{"formula": "ordered MgZr0.5Ti0.5N2", "sg": "P2/m", "case": "neutral Ti vacancy, 48-atom cell", "xc": "HSE", "theoretical largest spacing between adjacent energy levels near the Fermi level [eV]": 1.974, "theoretical E_LUMO − E_HOMO [eV]": 0.000}
{"formula": "SnGe2Si13", "sg": "P-42m", "case": "As substituting for Ge (site 1 of 2), 1 in 4", "xc": "HSE", "theoretical largest spacing between adjacent energy levels near the Fermi level [eV]": 0.781, "theoretical E_LUMO − E_HOMO [eV]": 0.000}
{"formula": "β-Si3N4", "sg": "P63/m", "xc": "HSE", "theoretical largest spacing between adjacent energy levels near the Fermi level [eV]": 5.790, "theoretical E_LUMO − E_HOMO [eV]": 5.790, "experimental value": "Si3N4 (amorphous): band gap = 5.0 eV (stoichiometric)"}
{"formula": "InYO3", "sg": "P63cm", "case": "Pb on the In site, 1 in 6", "xc": "GGA-PBEsol", "remark": "doubtful: the moment doesn't fit the electron count, so bands are partly filled on this k-mesh", "theoretical largest spacing between adjacent energy levels near the Fermi level [eV]": 1.057, "theoretical E_LUMO − E_HOMO [eV]": 0.000, "experimental value": "undoped InYO3 (P63cm): band gap = 3.8 eV (powder, diffuse reflectance edge)"}
{"formula": "Cr2Si2O7", "sg": "C2/m", "case": "Sn on the Cr site, 1 in 6", "xc": "r²SCAN", "remark": "not the ground state; doubtful", "theoretical largest spacing between adjacent energy levels near the Fermi level [eV]": 0.693, "theoretical E_LUMO − E_HOMO [eV]": 0.564}
{"formula": "ordered InP0.75As0.25", "sg": "P-4m2", "case": "neutral As vacancy, 32-atom cell", "xc": "BEEF-vdW", "theoretical largest spacing between adjacent energy levels near the Fermi level [eV]": 0.425, "theoretical E_LUMO − E_HOMO [eV]": 0.000}
{"formula": "TlGaF6", "sg": "R-3", "case": "Si substituting for Ga, 1 in 4", "xc": "HSE", "remark": "doubtful", "theoretical largest spacing between adjacent energy levels near the Fermi level [eV]": 4.405, "total magnetization of the cell [μB]": 0.000, "max. atomic spin moment m_s [μB]": 0.000}
{"formula": "Al4Ga2AsSb5", "sg": "P3m1", "case": "neutral Ga on the Al site (site 3 of 4), 36-atom cell", "xc": "r2SCANh", "theoretical largest spacing between adjacent energy levels near the Fermi level [eV]": 0.838, "theoretical E_LUMO − E_HOMO [eV]": 0.838}
{"formula": "FeMgF4", "sg": "C2/c", "xc": "HSE", "remark": "doubtful", "theoretical largest spacing between adjacent energy levels near the Fermi level [eV]": 3.999}
{"formula": "HgSe", "sg": "P42/mnm", "xc": "ωB97X", "remark": "doubtful", "theoretical largest spacing between adjacent energy levels near the Fermi level [eV]": 2.488, "theoretical E_LUMO − E_HOMO [eV]": 2.488, "experimental value": "HgSe (F-43m): band gap = 0.0 eV (zero-gap material)"}
{"formula": "Ga7AlSe7S", "sg": "P3m1", "case": "neutral Al-on-Ga antisite (site 4 of 7), 48-atom cell", "xc": "DD-PBE0", "theoretical largest spacing between adjacent energy levels near the Fermi level [eV]": 1.858, "theoretical E_LUMO − E_HOMO [eV]": 1.858}
{"formula": "Ag2BaSiSe4", "sg": "I-42m", "case": "Cd on the Ag site, 12.5% Cd", "xc": "r2SCAN+SOC", "theoretical largest spacing between adjacent energy levels near the Fermi level [eV]": 0.445, "theoretical E_LUMO − E_HOMO [eV]": 0.000, "experimental value": "undoped Ag2BaSiSe4 (tetragonal, I-42m): band gap = 1.83 eV"}